Simulation summary

compound & symmetry & measured & method & remark & result \\
\hline
LiIrGa$_{2}$ & Fm$\bar{3}$m & electron–phonon coupling constant = 0.57 (polycrystal, by McMillan's formula, inverted McMillan formula from Tc and the Debye temperature) & PBEsol & not checked against measurements & total EPC strength λ 0.804; electron–phonon transport coupling parameter 0.800; logarithmic mean phonon energy, ω$_{log}$ 9.12 meV \\
AlB2-type MgB2 & P6/mmm & electron–phonon coupling constant = 0.9 (by McMillan's formula, from measured Tc and average phonon energy, mu* = 0.1 assumed) & r2SCAN & not checked against measurements & total EPC strength λ 0.677; λ$_{tr}$ along the a axis 0.621; transport electron-phonon coupling constant λ$_{tr}$ along c 0.437; logarithmic mean phonon energy, ω$_{log}$ 61.3 meV \\